Simulation summary

Q: What does r2SCAN+D3(BJ) give for Zn substituting for Sb in rhombohedral SbI3 [R-3] (12.5% Zn)?
A: The length of lattice vector a is 7.354 Å, the c lattice constant is 20.76 Å, the average distance from the dopant site to its 6 nearest neighbors is 2.855 Å and the volumetric strain based on volume per atom is -2.680 %.

Task: estimate the PET-MAD-S 1.6+D3(BJ) (machine-learned potential) result for an ordered Zr0.5Ti0.5PtSi(100) slab [Pmn21, no. 31] (7.7 Å film).
Answer: surface energy 2.8 J m-2

Q: What does DFT (PBE) give for a Zn2CaSb2(11-20) slab [P-3m1, no. 164] (4.4 Å film)?
A: The ionization energy is 4.6 eV.

Task: estimate the DFT (r2SCAN) result for Ni2Ir3RuSi3 [P3m1, no. 156].
Answer: near-Fermi-level density of states (DOS, window half-width ≈ 0.4 eV) 0.650 states/eV per atom

Q: What does MACE-MPA-0 (machine-learned potential) give for Hg6Au2SO3 [Pmm2, no. 25] (remark: doubtful: it includes the strain energy of another functional's geometry)?
A: The enthalpy of formation is -0.1 eV/atom.

Task: estimate the DFT (PBEsol) result for an AlScYN3(11-20) slab [P3m1, no. 156] (4.8 Å film).
Answer: ionization energy 3.5 eV

Q: What does DFT (PBE) give for GaInO3 [R3c, no. 161]?
A: The atomic volume is 12 A^3/atom.
Measurements on GaInO3 (P63/mmc) find a volume of 11.42 Å³/atom (diffraction).

Q: What does DFT (PBE) give for ordered Ba0.5Sr0.5Cu2B2O6 [I422, no. 97] (remark: not the ground state)?
A: The atomic volume is 14 A^3/atom.

Task: estimate the DFT (PBE) result for ordered Al0.75Ga0.25H3 [R-3m, no. 166].
Answer: effective mass of electrons 0.45 mₑ

Q: What does PBE+D3(BJ) give for a sheet of HfSSe [P2/m] (4 layers)?
A: The ionization energy is 5.7 eV.

Q: What does DFT (r2SCAN) give for VTi2Zr2N5 [Imm2, no. 44] (remark: doubtful: it includes the strain energy of another functional's geometry)?
A: The enthalpy of formation is -1.7 eV/atom.

Q: What does MACE-MPA-0 (machine-learned potential) give for PbSiGe2 [P-4m2]?
A: The atomic volume is 26 A^3/atom.

Task: estimate the PW91 result for a monoclinic gallium oxide(100) slab (12.1 Å film).
Answer: ionization energy 7.1 eV

Q: What does DFT (PBE) give for a MnP-type nickel monosilicide(001) slab [Pnma, no. 62] (11.3 Å film)?
A: The surface energy is 1.9 J m-2.

Task: estimate the rev-vdW-DF2 result for a nanosheet of germanium carbide [P63/mmc, no. 194] (2 layers).
Answer: E_vac − E_CBM 4.0 eV

Q: What does DFT (r2SCAN) give for Cs4HfZrIBr11 [Cm] (remark: doubtful: it includes the strain energy of another functional's geometry)?
A: The enthalpy of formation is -2.0 eV/atom.

Task: estimate the PBE+D3 result for Sn3RbCs2I9 [P-3m1, no. 164] (remark: doubtful: it includes the strain energy of another functional's geometry).
Answer: enthalpy of formation -1.2 eV/atom

Task: estimate the DFT (PBEsol) result for an ordered Rb0.5Na0.5Cl0.5I0.5(110) slab [P4mm, no. 99] (9.7 Å film).
Answer: ionization energy 5.7 eV

Q: What does DFT (PBE) give for a trirutile iron tellurate(001) slab (13.4 Å film) (remark: not the ground state)?
A: The surface energy is 0.9 J m-2.

Q: What does DFT (PBEsol) give for an In4Li5(11-20) slab [P-3m1, no. 164] (4.7 Å film)?
A: The near-Fermi-level density of states (DOS, window half-width ≈ 0.2 eV) is 0.298 states/eV per atom.

Task: estimate the DFT (PBEsol) result for a neutral vacancy on the nitrogen sublattice in ZrTiCN [P4/mmm, no. 123] (32-atom cell).
Answer: near-Fermi-level density of states (DOS, window half-width ≈ 0.4 eV) 0.288 states/eV per atom

Task: estimate the LAK result for the (110) surface of rock-salt SrSe [Fm-3m] (13.2 Å film).
Answer: E_vac − E_CBM 2.0 eV
Experimentally, SrSe (Fm-3m) has an electron affinity of 1.77 eV (temperature dependence of conductivity and thermionic emission).

Q: What does DFT (r2SCAN) give for an ordered Si0.5Ge0.5(11-20) slab [P-6m2, no. 187] (9.8 Å film, hydrogen-capped)?
A: The surface formation energy with respect to the bulk and H2 molecules is 0.241 J m-2.

Task: estimate the DFT (PBEsol) result for InSc2N3 [Immm, no. 71].
Answer: length of lattice vector a 3.220 Å, unit-cell parameter b 4.539 Å, c lattice constant 9.579 Å, volumetric mass density 5.853 g/cm³, average nearest-neighbour interatomic distance 2.225 Å and mean separation ⟨d⟩ between indium and its 6 closest neighbors 2.310 Å